DFT results

Q: What does r²SCAN give for Ru3MgB4 (space group Cmcm)?
A: The ΔHf is -0.34 eV per atom.

Q: What does r²SCAN give for Y2NiZnSi2 (space group Pmm2)?
A: The mean Bader charge on yttrium atoms is 1.74 e, the mean Bader charge on nickel atoms is -1.03 e, the mean Bader charge on zinc atoms is -0.65 e and the mean Bader charge on silicon atoms is -0.90 e.

Q: What does r²SCAN give for Al3Tl2RbF12 (space group R-3m)?
A: The mean Rb Bader volume is 22.2 Å3, the mean Tl Bader volume is 32.0 Å3, the mean Al Bader volume is 3.0 Å3 and the mean F Bader volume is 14.0 Å3.

Q: What does r2SCAN+rVV10 give for Au2Ca5Sb5 (space group C2/m)?
A: The imaginary part of the interband dielectric function at 3 eV is 14 and the imaginary part of the interband dielectric function at 5 eV is 6.6.

Task: estimate the r²SCAN result for Ru2SrB2 (space group I4/mmm).
Answer: 400–700 nm absorption cross section per volume of a sphere in water in the small-particle limit 13 μm²/μm³ and 700–1350 nm absorption cross section per volume of a sphere in water in the small-particle limit 6.2 μm²/μm³

Task: estimate the r²SCAN result for AlKP4O12 (space group C2/m).
Answer: average volume per atom 14.2 A^3/atom
When AlKP4O12 (C2/m) is measured, the volume is 14.05 Å³/atom (296 K, diffraction).

Q: What does r²SCAN give for MnTi6As2 (space group P-62m)?
A: The manganese site moment is 2.08 μB.

Task: estimate the r²SCAN result for Au2Pd7Sr3 (space group R-3m).
Answer: avg. Im ε_inter for λ from 800 to 2500 nm 30

Task: estimate the r²SCAN result for MoZr (space group P4/nmm).
Answer: size of the Mo NMR quadrupolar coupling CQ 1.51 MHz and highest Mo NQR frequency 0.453 MHz

Task: estimate the r2SCAN shifted to the HSE06 gap result for CoS (space group P4/m).
Answer: calculated blueshift of the absorption onset from the bandgap 0.01 eV, direct-transition absorption onset at α = 10 × 10⁴ cm⁻¹ 2.62 eV, direct contribution to the absorption coefficient at 589 nm 0.00 per μm and photovoltaic efficiency limit of a 0.5 μm film from direct optical transitions 11.6 %

Q: What does r²SCAN give for La3CmO4Cl4 (space group Pmm2)?
A: The mean Bader charge on lanthanum atoms is 2.13 e, the mean net atomic charge of curium from Bader analysis is 2.10 e, the mean Bader charge on oxygen atoms is -1.34 e and the mean Bader charge on chlorine atoms is -0.79 e.

Q: What does r2SCAN+rVV10 give for Bi4Mg2YBa2 (space group C2/m)?
A: The electric field gradient (EFG) Vzz at magnesium nuclei is 0.69 ×10²¹ V/m², the EFG asymmetry (Mg) is 0.22, the size of the Mg NMR quadrupolar coupling CQ is 3.31 MHz and the highest Mg NQR frequency is 0.984 MHz.

Q: What does r²SCAN give for In4PtSc5 (space group P4/mmm)?
A: The logarithmic volume derivative of the magnetic moment is 0.17 and the bulk modulus B is 78.3 GPa.

Task: estimate the r²SCAN result for Ti8Sb (space group I4/mmm).
Answer: wavelength of the reflectance dip 530 nm and dip reflectivity R_dip 48 %

Task: estimate the r2SCAN+U result for NiP2O6 (nickel metaphosphate) (space group C2/c).
Answer: electron density-of-states effective mass 17 m₀, effective density of states in the conduction band at room temperature 1.8e+21 cm^-3, separation between the lowest conduction band and the next one of the same spin 0.00 eV, hole effective mass 9.2 m₀, hole DOS mass mdh 6.8 m₀ and hole effective density of states (Nv) at room temperature 4.4e+20 cm^-3

Q: What does r2SCAN+rVV10 shifted to the HSE06 gap give for Tl2IrBr2F4 (space group C2/m)?
A: The principal index of refraction at λ = 589 nm with vibration direction 26° from c is 1.99, the refractive index for 589 nm light polarised parallel to the b-axis is 2.04 and the n (λ = 589 nm, E at 24° to a) is 2.30.